Computed values

Zr6RuO (P-1), no spin | r2SCAN | atomic volume 19 Å^3/atom
orthorhombic LiFeSiO4 (No. 33) | r2SCAN | atomic volume 17 Å^3/atom
tetragonal Ga4GeSb2Se (No. 121) | r2SCAN | atomic volume 26 Å^3/atom
orthorhombic Mg2AsN3 (No. 36) | HSE06 | atomic volume 12 Å^3/atom
trigonal Sc2Zr3N4 (No. 164) | PBEsol | atomic volume 13 Å^3/atom
tetragonal NaIn2Ga (No. 123) | r2SCAN+rVV10 | atomic volume 22 Å^3/atom
tetragonal Mn4Fe2Ga3 (No. 139) | r2SCAN | atomic volume 14 Å^3/atom
tetragonal Fe5Ga2Si (No. 123) | r2SCAN | atomic volume 12 Å^3/atom
hexagonal PtAg (No. 187) | r2SCAN+rVV10 | atomic volume 16 Å^3/atom
rhombohedral Sb8Te9 (No. 166) | r2SCAN+rVV10 | atomic volume 33 Å^3/atom; vs expt.: volume 31.85 Å³/atom (293 K, diffraction)
orthorhombic Sr5Sn2P6 (No. 55) | r2SCAN+rVV10 | atomic volume 27 Å^3/atom
orthorhombic Y3AlO6 (No. 58) | r2SCAN | atomic volume 11 Å^3/atom
monoclinic Na2MnGeO4 (No. 7) | r2SCAN | atomic volume 14 Å^3/atom
Na4FeO3 (Cc) | r2SCAN+U | atomic volume 15 Å^3/atom; vs expt.: volume 14.99 Å³/atom (diffraction)
cubic MgZn3Te4 (No. 215) | r2SCAN+rVV10 | atomic volume 29 Å^3/atom
BiZn2VO6 (P-1) | r2SCAN+rVV10 | atomic volume 13 Å^3/atom